When C18H10Cl2 [P-1] (under 2 GPa) is calculated with r²SCAN+D3(BJ), the volume per atom is 9 A^3/atom. In the lab, C18H10Cl2 (P-1) at ambient pressure shows a volume of 10.80 Å³/atom (293 K, diffraction).

When double perovskite La2FeCoO6 [R-3] (under uniaxial strain of -2.25% in the [0001] direction) is calculated with DFT (PBEsol), the volume per atom is 11 A^3/atom.

We ran DFT (PBEsol) on VPd2Au [R-3m] and found that its K0 is 195 GPa.

When Ta2TiVC3 [Cm] is calculated with DFT (PBEsol), the reflectance R at λ = 589 nm is 53.13 %, the refractive index at 589 nm is 3.734, the extinction coefficient k at 589 nm is 3.075, the refractive index at 193 nm is 1.925 and the extinction coefficient k at 193 nm is 2.292.

We ran BEEF-vdW on AgBiTe [C2/c] (remark: doubtful: it includes the strain energy of another functional's geometry) and found that its enthalpy of formation is 0.0 eV atom⁻¹.

When SnTe [P63/mmc] (at the lattice parameters of PbTe) is calculated with vdW-DF-cx, the density of electronic states g(E) within roughly 0.2 eV on either side of the Fermi level is 0.139 states/eV per atom.

We ran DFT-LDA on K2VFCl4 [P4/mmm] and found that its density of electronic states g(E) within roughly 0.2 eV on either side of the Fermi level is 0.540 states/eV per atom, its spin polarization P close to the Fermi level is 100 % and its largest local magnetic moment (spin contribution) is 1.457 μ_B.

When W5MoN6 [P3m1] is calculated with DFT (r2SCAN), the K0 is 312 GPa.

We ran rev-vdW-DF2 on VIrSe4 [C2/m] and found that its magnetic moment is 0.2 μ_B/atom.

We ran HISS on Nb4Mn4Ni4Al3Ga [P-43m] and found that its computed bandgap is 0.0 eV.

When CsIF2 [P63/mmc] is calculated with BLYP, the lowest optical phonon frequency at Γ (imaginary shown as negative) is 15.57 1/cm.

We ran mBJ on SrSnO3 [Imma] ((100)-plane biaxial strain: +2%, cell clamped out of plane) (remark: doubtful) and found that its directional harmonic mean hole mass ⟨1/mh*⟩⁻¹ is 1.868 m₀.

We ran vdW-DF-cx on Pt4CuAl3 [P2/m] and found that its enthalpy of formation is -0.8 eV atom⁻¹.

We ran MACE-MPA-0 (machine-learned potential) on MnLa2C2 [I4/mmm] and found that its lowest optical phonon frequency at Γ (imaginary shown as negative) is 102.3 1/cm.

When zinc-blende SiGe (under uniaxial strain of -3.6% in the [001] direction) is calculated with PBEsol0, the computed minimum direct energy gap is 3.268 eV.

We ran PET-OMat-S (machine-learned potential) on NiIn4 [I41/a] and found that its lowest optical phonon frequency at Γ (imaginary shown as negative) is 36.58 1/cm.

When Cu2HgSiSTe3 [Cm] is calculated with DFT (r2SCAN) (remark: doubtful: the gap is so narrow that the bands may be inverted), the directional harmonic mean hole mass ⟨1/mh*⟩⁻¹ is 0.205 m₀.

When Ti2Fe2Rh2GaAl [P-4m2] is calculated with DFT (r2SCAN) (remark: doubtful: the gap is so narrow that the bands may be inverted), the directional harmonic mean hole mass ⟨1/mh*⟩⁻¹ is 0.202 m₀.

When RbMg4Sb3 [P4/mmm] ([001] axis strained by +1%, remaining dimensions unchanged) is calculated with r²SCAN+D4, the computed minimum direct energy gap is 1.516 eV.

We ran SCAN+rVV10 on CsAcTe2 [P63/mmc] and found that its directional harmonic mean hole mass ⟨1/mh*⟩⁻¹ is 0.714 m₀.

We ran PET-OMat-S (machine-learned potential) on Co3PdNi2 [Amm2] (remark: without LO-TO splitting) and found that its highest phonon wavenumber at q = 0 (without LO–TO splitting) is 271 1/cm.

When FeCo3Au3 [Cm] (under uniaxial strain of -3% in the [100] direction) is calculated with EAM (force field), the volume per atom is 14 A^3/atom.

We ran LDA (VWN) on ScTe [P63/mmc] (+1% isotropic strain within the (0001) plane) and found that its density of electronic states g(E) within roughly 0.2 eV on either side of the Fermi level is 0.627 states/eV per atom.

When RuTiTaO6 [P42nm] (-1% biaxial strain in the (001) plane) is calculated with DFT (r2SCAN), the lattice strain perpendicular to the (001) planes is 1.105 %.